Simulation summary

## (11-20)-oriented gamma-MoC surface (P-6m2), t_film = 8.7 Å
GGA-PBE results
density of states within about 0.2 eV of the Fermi energy: 0.467 states/eV per atom

## (1 0 0)-oriented Cs2SnBrCl5 surface (I4mm), t_film = 11.1 Å
GGA-PBEsol results
electron affinity (EA): 4.59 eV

## Hf3Cu4Ge2 (P-62m), neutral Hf vacancy, 27-atom cell, from the pure elements
LAK results
remark: doubtful: it includes the strain energy of another functional's geometry
formation energy: 2.15 eV

## BiSbTe3 (R3m)
PBE+D3(BJ) results
atomic volume: 32.5 Å³ per atom

## Ti2NbAlC2 (P3m1), neutral missing Nb atom (3-fold site), 48-atom host supercell, chemical potentials taken from the elemental phases
optB88-vdW results
remark: doubtful: it includes the strain energy of another functional's geometry
formation energy: 4.63 eV

## beta-InSe (P63/mmc)
PET-OMat-S+D3(BJ) (machine-learned potential) results
atomic volume: 29.5 Å³ per atom

## ZrPbSiO6 (P2)
GGA-PBEsol results
atomic volume: 21.0 Å³ per atom

## (11-20)-oriented TiMoC surface (P3m1), t_film = 7.5 Å
PET-OMAD-S (machine-learned potential) results
E_surf: 3.34 J/m^2

## (0 1 0)-oriented ordered GeS0.5Te0.5 surface (Cm), t_film = 6.0 Å
TPSS results
calculated minimum direct band gap: 0.743 eV

## rock-salt InN (Fm-3m)
GGA-PBE results
atomic volume: 13.0 Å³ per atom
observed: InN (P63mc): volume = 15.39 Å³/atom (diffraction)

## (11-20)-oriented ordered K2Se0.5Te0.5 surface (R-3m), t_film = 5.6 Å
HSE06@PBE results
calculated minimum direct band gap: 2.562 eV

## RbNiCl3 (P63/mmc)
LDA results
highest spin moment of any atom: 1.379 μ_B
observed: ordered moment = 1.3 μB (for Ni, at a low temperature, by neutron scattering)